First-principles data

## rhombohedral ordered Ba0.5Sr0.5SO4 (R-3), at a pressure of 5 GPa
PET-MAD-S 1.6+D3(BJ) (machine-learned potential) results
remark: without LO-TO splitting
ω_max(Γ): 1168 1/cm

## orthorhombic Pb3Se4Zn (Amm2)
PET-OMat-S (machine-learned potential) results
remark: without LO-TO splitting
ω_max(Γ): 160 1/cm

## 2H-tungsten diselenide, +3% shear deformation between [11-20] and [0001]
HSE06+D3 results
remark: without LO-TO splitting
ω_max(Γ): 323 1/cm
experimental value: unstrained WSe2 (P63/mmc): highest zone-centre phonon 310 cm⁻¹ (resonant Raman scattering)

## rhombohedral HfPtSe6Sn (R3), +2.4% (0001) biaxial strain, out-of-plane dimension fixed
HSE06+D3(BJ) results
remark: without LO-TO splitting
ω_max(Γ): 232 1/cm

## tetragonal AlLa2OSr (P4/mmm)
GGA-PBEsol results
remark: without LO-TO splitting
ω_max(Γ): 349 1/cm

## BaSb2Al2O7 (R32), +2.4% uniaxial strain along [11-20], other dimensions held
r²SCAN results
remark: without LO-TO splitting
ω_max(Γ): 991 1/cm

## rhombohedral KNS3 (R3m)
r²SCAN results
remark: without LO-TO splitting
ω_max(Γ): 813 1/cm

## hexagonal CGaV2 (P6_3/mmc), +3% (0001) biaxial strain, out-of-plane dimension fixed
r²SCAN results
remark: without LO-TO splitting
ω_max(Γ): 653 1/cm